{"compound": "spinel CdCr₂S₄", "method": "PW91", "largest spin moment on one atom [μB]": 2.948, "observed": "ordered moment = 3 μB (normal cubic spinel, single crystal, for Cr, 2 K, SQUID magnetometry)"}
{"compound": "Y₂Co₂In", "space_group": "P4/mbm, tetragonal", "method": "PBE", "net moment [μB per atom]": 0.2}
{"compound": "Li₂Fe₃TeO₈", "space_group": "P6₃mc, hexagonal", "system": "under biaxial strain of +4.5% in the (0001) plane", "method": "PBE", "largest spin moment on one atom [μB]": 3.911, "energy relative to the unstrained cell [meV/atom]": 23.39, "mean in-plane stress, positive in tension [GPa]": 7.923}
{"compound": "Ti3Mo3C2O4", "space_group": "P-3m1", "method": "LDA", "remark": "doubtful: the average over energy may be far from the value at the Fermi level itself, and can even change the other way", "density of states within about 0.4 eV of the Fermi level [states/eV per atom]": 0.548}
{"compound": "ordered SnS₁.₅Se₀.₅", "space_group": "P2/m, monoclinic", "method": "PET-OMAD-S+D3(BJ) (machine-learned potential)", "energy of formation [eV per atom]": -0.5}
{"compound": "Co5Pd", "space_group": "P-3m1", "system": "-1.6% uniaxial strain along [1-100]", "method": "PBEsol", "net moment [μB per atom]": 1.4}
{"compound": "Hf₃Co₄Ni₂Si₆", "space_group": "Fmmm, orthorhombic", "method": "r2SCAN", "remark": "doubtful: it includes the strain energy of another functional's geometry", "energy of formation [eV per atom]": -0.7}
{"compound": "TiWO₅", "space_group": "Pmn2₁, orthorhombic", "method": "PBE", "volume [Å³ per atom]": 14}
{"compound": "ordered AlP₀.₇₅Sb₀.₂₅", "space_group": "R3m, rhombohedral", "system": "uniaxial strain ε = +2% along [0001]", "method": "PBE", "energy relative to the unstrained cell [meV/atom]": 3.653, "uniaxial stress, positive in tension [GPa]": 2.582}
{"compound": "SrBeTiPb₂", "space_group": "P4/nmm, tetragonal", "method": "PBE", "volume [Å³ per atom]": 25}
{"compound": "ordered WS₀.₅Se₁.₅", "space_group": "P3m1, trigonal", "method": "LDA", "calculated smallest direct gap [eV]": 1.311}
{"compound": "Al₂O₃", "space_group": "R3̄, rhombohedral", "system": "under biaxial strain of +1.6% in the (0001) plane", "method": "rigid-ion Morse (force field)", "energy relative to the unstrained cell [meV/atom]": 8.399, "mean in-plane stress, positive in tension [GPa]": 9.513}
{"compound": "WSeTe", "system": "freestanding sheet", "method": "PBEsol", "remark": "without LO-TO splitting", "top optical phonon [cm⁻¹]": 276}
{"compound": "Ga₄TeSe₂S", "space_group": "P3m1, trigonal", "method": "PBEsol+D3", "lowest optical phonon at the zone centre (negative if imaginary) [cm⁻¹]": 24.10}
{"compound": "Hf₃TiNb₂N₆", "space_group": "C2/m, monoclinic", "system": "uniaxial strain ε = -3% along [001]", "method": "PBE", "volume [Å³ per atom]": 11}
{"compound": "Bi2TiMoO8", "space_group": "C2", "method": "RPBE", "remark": "doubtful", "mean electron mass [electron masses]": 1.56}
{"compound": "ZrSnGeSi3N8", "space_group": "R3m", "system": "+2.4% uniaxial strain along [0001]", "method": "PET-OMAD-S (machine-learned potential)", "volume [Å³ per atom]": 10}
{"compound": "K₂AgGaCl₆", "space_group": "Fm3̄m, cubic", "system": "under biaxial strain of -1% in the (111) plane", "method": "PBEsol", "lattice constant a [Å]": 9.958, "density [g/cm³]": 3.152, "mean distance to the nearest neighbour [Å]": 2.621, "shortest distance from Cl to its first shell of neighbours [Å]": 2.373, "longest distance from Cl to its first shell of neighbours [Å]": 2.606, "strain normal to the (111) plane [%]": 1.330}
{"compound": "Ta3Nb3Pb2", "space_group": "Pmm2", "method": "PBE", "density of states within about 0.2 eV of the Fermi level [states/eV per atom]": 1.194}
{"compound": "Re₃VS₅Se₃", "space_group": "P3m1, trigonal", "method": "PBE", "remark": "doubtful: it includes the strain energy of another functional's geometry", "energy of formation [eV per atom]": -0.4}
{"compound": "CaF2-type CoSi₂", "system": "under biaxial strain of -2% in the (001) plane", "method": "RPBE", "density of states within about 0.2 eV of the Fermi level [states/eV per atom]": 0.361, "mean Fermi velocity [10⁵ m/s]": 7.083, "energy relative to the unstrained cell [meV/atom]": 6.138, "mean in-plane stress, positive in tension [GPa]": -3.729}
{"compound": "Li4MnCo3O8", "space_group": "C2/m", "method": "PBE", "volume [Å³ per atom]": 8}
{"compound": "InAlAsSb", "space_group": "P3m1, trigonal", "method": "LDA", "volume [Å³ per atom]": 28}
{"compound": "CdCl2-type NiCl₂", "space_group": "R3̄m, rhombohedral", "system": "under biaxial strain of +1% in the (0001) plane", "method": "TASK", "largest spin moment on one atom [μB]": 1.636, "observed": "unstrained NiCl2 (R-3m): ordered moment = 2.11 μB (for Ni)"}